First-principles data

| crystal | symmetry | system | functional | remark | result | measured |
|---|---|---|---|---|---|---|
| NbAlMo | P3m1, trigonal | (112̄0) surface, 6.8 Å film | revPBE | - | vacuum work function 4.04 eV | - |
| LaSO | Cmce, orthorhombic | (110) surface, 8.0 Å film | DFT (LDA) | - | ionisation energy 3.70 eV | - |
| Zr3TiN2 | Amm2 | - | PET-MAD-S 1.6 (machine-learned potential) | - | volume per atom 15.2 Å3/atom | - |
| c-BAs | - | (110) surface, 11.8 Å film | HSE03 | - | ionisation energy 5.46 eV | - |
| c-Si | - | (110) surface, 7.7 Å film, hydrogen-capped | hybrid DFT (HSE06) | - | ionisation energy 5.17 eV | - |
| Y₂AlPbSi₂ | P1̄, triclinic | - | DFT (PBE) | - | theoretical E_g 0.00 eV | - |
| Fe₂O₃ | R3̄c, rhombohedral | (101̄1) surface, 7.8 Å film | DFT (PBEsol) | - | E_surf 1.65 J/m^2 | Fe2O3 (haematite, R-3c): mean surface energy 1.357 J/m² (surface free energy in vacuo) |
| BaSrZrGeO₆ | F4̄3m, cubic | lanthanum dopant on a barium site (LaBa), 1 in 4 | WC | doubtful: it includes the strain energy of another functional's geometry | substitution energy 1.15 eV | - |
| Na₃BaSr₂P₃ | Amm2, orthorhombic | - | MACE-MPA-0 (machine-learned potential) | - | K_0 40 GPa | - |
| Janus PtSSe | - | sheet, 5 layers | MS2 | doubtful | vacuum work function 5.79 eV | - |
| calcite-type GaBO₃ | - | silicon dopant on a boron site (SiB), 1 in 8 | DFT (PBE) | - | lattice parameter a 4.679 Å; c 14.58 Å; ⟨d_NN⟩ (dopant site, 3-fold coordination) 1.668 Å; relative change in mean atomic volume 3.400 % | - |
| BaZnF₄ | Cmc2₁, orthorhombic | - | B3LYP | - | theoretical min. direct gap 7.334 eV | - |
| Sb₄SeTe₅ | C2/m, monoclinic | sheet, 2 layers | r2SCAN+D3(BJ) | - | electron affinity (EA) 4.34 eV | - |
| TiO₂ | P3₂21, trigonal | (101̄1) surface, 7.8 Å film | DFT (PBEsol) | - | theoretical min. direct gap 3.549 eV | bulk TiO2 (anatase, I41/amd): smallest direct gap 3.98 eV (experiment quoted from earlier work) |
| SnGe7C4 | Cm | Ga substituting for C (site 2 of 4), 12.5% Ga | DFT (PBEsol) | - | lattice parameter a 13.62 Å; b-axis length 3.510 Å; c 8.724 Å; ⟨d_NN⟩ (dopant site, 4-fold coordination) 2.331 Å; relative change in mean atomic volume 4.857 % | - |
| CdGeO₃ | R3̄c, rhombohedral | - | DFT (LDA) | - | theoretical E_g 1.23 eV | - |
| Ga₄AlP₂As₃ | Cm, monoclinic | - | HSE06@PBE | - | theoretical widest band gap in the vicinity of the Fermi level 1.823 eV; theoretical gap between the highest occupied and lowest unoccupied levels 1.823 eV | - |
| Be6P2BiAs | Fmm2 | - | SevenNet-0 (machine-learned potential) | - | K_0 82 GPa | - |
| BaCl₂ | - | (001) film, about 9 Å thick | r2SCAN+D4 | - | ionisation energy 7.18 eV | - |
| MoReS2Te2 | Imm2 | As substituting for Te (next to 2 Mo and 1 Re), 25% As | DFT (r2SCAN) | - | average DOS within approximately ±0.4 eV of the Fermi level 0.288 states/eV per atom | - |
| SnGeSe₂ | Pmc2₁, orthorhombic | sheet, 1 layer | DFT (PBE) | doubtful | electron affinity (EA) 3.72 eV | - |
| SnSTe | P3m1, trigonal | nitrogen dopant on a sulfur site (NS) (site 1 of 2), 1 in 8 | PBE+D3(BJ) | - | average DOS within approximately ±0.4 eV of the Fermi level 0.367 states/eV per atom | - |
| Ca₃In₂As₄ | Pnnm, orthorhombic | (001) surface, 8.7 Å film | HSE06@PBE | - | electron affinity (EA) 3.43 eV | - |
| FeS | P4/nmm, tetragonal | sheet, 1 layer | PBE+D3(BJ) | - | average DOS within approximately ±0.2 eV of the Fermi level 0.493 states/eV per atom | - |
| SnGe₇ | Cm, monoclinic | silicon dopant on a germanium site (SiGe) (site 7 of 7), 1 in 28 | DFT (PBEsol) | - | theoretical gap between the highest occupied and lowest unoccupied levels 0.000 eV | - |
| SiGe | Amm2, orthorhombic | neutral silicon-on-germanium antisite (SiGe) (next to 1 Ge and 3 Si), under -1.2% of biaxial strain in the (100) plane ({110} on the underlying cubic axes), 32-atom cell, Ge-rich | RPBE | doubtful: it includes the strain energy of another functional's geometry | formation energy -0.20 eV | - |
| Hf2ZrSTeSe4 | Cm | - | rev-vdW-DF2 | - | average DOS within approximately ±0.4 eV of the Fermi level 0.171 states/eV per atom; mixing energy relative to Hf₂ZrSSe₅ and Hf₂ZrSTe₅ in the Cm structure 1.159 meV atom⁻¹ | - |
| BeTiB | P6̄m2, hexagonal | neutral vacant titanium site (VTi), 24-atom cell, from the pure elements | DFT (PBE) | - | formation energy 5.60 eV | - |
| GeSe | - | sheet | vdW-DF-cx | - | theoretical E_g 1.25 eV | - |
| NbW₃Te₈ | Pm, monoclinic | neutral vacant tellurium site (VTe) (site 3 of 8), 24-atom cell | r2SCAN+D3(BJ) | - | mean outward relaxation of the nearest neighbours around the defect -0.022 Å; maximum host-atom displacement Δr_max 0.220 Å | - |
| Mg₂ZnO₃ | P3̄m1, trigonal | - | hybrid DFT (HSE06) | - | theoretical widest band gap in the vicinity of the Fermi level 4.940 eV; theoretical gap between the highest occupied and lowest unoccupied levels 4.940 eV | - |
| CdNiCl₄ | C2/m, monoclinic | sheet, 1 layer | DFT (LDA) | - | electron affinity (EA) 5.65 eV | - |